Simulation summary

* TiAu5As (space group P4/mmm): DFT-PBEsol density of states within about 0.2 eV of the Fermi energy 0.650 states/eV per atom, spin polarization near the Fermi level 0.15 %, largest local spin magnetic moment μ_spin 0.329 μ_B
* Ce3Co2Zn2 (space group C2/m), external pressure of 9 GPa: DFT-r2SCAN density of states within about 0.2 eV of the Fermi energy 1.280 states/eV per atom
* MgMn2Sn2O5 (space group Cm): DFT (LDA) (remark: not the ground state) computed band gap 0.00 eV
* MgY2Zn2Cd2 (space group P-1), ordered P-1 structure with 43% unlike-atom pairs: DFT-r2SCAN mass density 5.984 g/cm³, mean NN distance 2.766 Å, lattice parameter along the a axis 5.772 Å, cell parameter along the b axis 7.469 Å, unit-cell edge length c 8.071 Å
* Mg3Hg5S7Se (space group P3m1): PET-OMat-S (machine-learned potential) bulk modulus 50 GPa
* IrPtNi2Al4 (space group R-3m): DFT (LDA) V/N 12.6 A^3/atom
* Ca2IrRhZn4 (space group Amm2): PET-OMAD-S (machine-learned potential) V/N 18.3 A^3/atom
* MnFeZn4 (space group Immm): DFT-HSE06 density of states within about 0.2 eV of the Fermi energy 0.231 states/eV per atom, spin polarization near the Fermi level -23.50 %, largest local spin magnetic moment μ_spin 4.221 μ_B
* Mg6Si2NF (space group Fm-3m), +1.6% biaxial strain in the (111) plane: DFT-PBEsol V/N 15.9 A^3/atom
* ilmenite-type ZnSnO3, uniaxially strained by -3% along [0001], zero transverse strain: DFT-HSE06 computed lowest direct band-gap energy E_dir 3.578 eV, harmonic mean of the directional hole effective masses 2.990 m0, E(ε) − E(0) 8.057 meV per atom, uniaxial stress (tension positive) -7.173 GPa [expt.: unstrained ZnSnO3 (R-3): band gap = 3.7 eV (powder, optical absorption)]
* InGaAl2N3P (space group Cm): PET-OMat-S (machine-learned potential) V/N 14.3 A^3/atom
* IrSeF (space group P3m1): HSE06+D3 computed band gap 2.23 eV